magnesium zirconate (space group R3c), (11$\bar{2}$0) surface by r²SCAN+rVV10 → ionization potential 6.88 eV
Ge3 Si13 (space group P1), In at the Ge position (In$_{\mathrm{Ge}}$) by the study of a defect (r²SCAN, against HSE06's band edges) → defect's formation energy in mid-gap, under the growth that favours it 1.07 eV
Ag2MoO4 (space group Fd-3m) by r2SCAN → volume 14.4 Å³ per atom [experiment: volume 14.45 Å³/atom (298 K, diffraction)]
Cd3 Cu6 Ge2 S12 Sn1 (space group I$\bar{4}$2m) by r2SCAN → net moment 0.00 μB per atom
Hf2WO6 (space group C2/m) by r²SCAN+U+rVV10 → shear modulus 106 GPa, Young's modulus 272 GPa
Ba24 Ca1 O32 Sr7 (space group R3m) by r²SCAN0 → energy of formation -2.77 eV per atom
BaPr2PdO5 (space group P4/mbm), neutral O vacancy, O-rich by r2SCAN → defect formation energy 4.08 eV
CuGaCr4S8 (space group F-43m) by r2SCAN → volume 17.6 Å³ per atom
Ba2 Ca1 O3 (space group P$\bar{3}$m1), (11$\bar{2}$0) surface, sites: 1 by the study of adsorption in the RPA (on RPBE's orbitals and r²SCAN's structures) → adsorption energy of H in the RPA -0.30 eV
Ca6MnO7(OH) (space group I4mm) by r2SCAN (remark: the magnetic order is undecided) → largest atomic moment 3.23 μB, magnetisation 0.22 T, lead of parallel spins over the best other order 0.3 meV per magnetic atom
Be1 Te4 Zn3 (space group P$\bar{4}$3m) by r2SCAN → density 5.49 g/cm³, energy above competing phases 12 meV/atom, cohesive energy 2.69 eV/atom
Y4CS3 (space group I4/mmm) by r2SCAN → volume 20.2 Å³ per atom
Al5 Ba1 Ni2 (space group Immm), (010) surface, nonmagnetic calculation by r2SCAN → work function 3.46 eV
K3 O6 Os2 Rb1 (space group P$\bar{3}$) by r2SCAN → bulk modulus 27 GPa
As1 Ge2 Hg2 P3 (space group C2), H interstitial (H$_{\mathrm{i}}$) by r²SCAN, against HSE06's band edges → formation energy of interstitial H⁺ at the valence-band top 0.71 eV
C1 Hf2 N1 (space group R$\bar{3}$m) by OFR2 → net moment 0.00 μB per atom
S1 Ti2 (space group Pnnm), compare: elements by LDA → volume in LDA 13.80 Å³ per atom, formation energy in LDA -1.293 eV per atom [experiment: volume 14.72 Å³/atom (diffraction)]
As1 Ba1 K1 O4 (space group Pnma) by r²SCAN+rVV10 → density 4.52 g/cm³, energy above competing phases -16 meV/atom, cohesive energy 4.87 eV/atom
Ga1 Hf2 Re1 (space group P4/mmm) by r2SCAN → energy of the cheapest swap of two unlike atoms 0.55 eV
Co2 Ga1 Ge1 (space group Fm$\bar{3}$m) by r2SCAN → density 9.17 g/cm³, energy above competing phases 87 meV/atom, cohesive energy 4.10 eV/atom, states at Fermi level 0.31 per eV per atom
Cd1 Mg1 Te2 (space group P$\bar{4}$m2) by HSE06 → calculated band gap 2.33 eV
hcp Y (space group P63/mmc), (10-11) surface by r2SCAN → work function 3.14 eV [experiment: Y (hcp, P63/mmc): work function 3.1 eV (polycrystal)]
Nb2 O7 Th1 (space group Cmcm), (010) surface by r2SCAN → surface energy 0.81 J/m²
Al5 Co1 Mn1 (space group P4/mmm) by r2SCAN → energy of formation -0.28 eV per atom
chalcocyanite (copper(II) sulfate), (110) surface by r2SCAN → surface energy 0.48 J/m²
Ca7 Hf12 O32 Sr1 (space group Cm) by HSE06 → calculated band gap 5.85 eV
In2 O6 Sn1 Zn1 (space group Ibca) by r²SCAN+rVV10 → volume 12.3 Å³ per atom
GaSb2Te (space group P4/mmm), (110) surface by r²SCAN+rVV10 → work function 4.51 eV
Ba2Sc2O5 (space group Pbam), neutral O vacancy by r2SCAN → change of the net moment by a vacancy 0.00 μB
Ag2GeSeS2 (space group Cmc21) by r2SCAN → volume 23.5 Å³ per atom
Cu2 Rb1 S4 V1 (space group Ama2) by r2SCAN → density 3.54 g/cm³, energy above competing phases -19 meV/atom, cohesive energy 4.11 eV/atom
Ag1 Ca2 O6 Sb1 (space group P2$_1$/c) by r2SCAN → calculated band gap 1.49 eV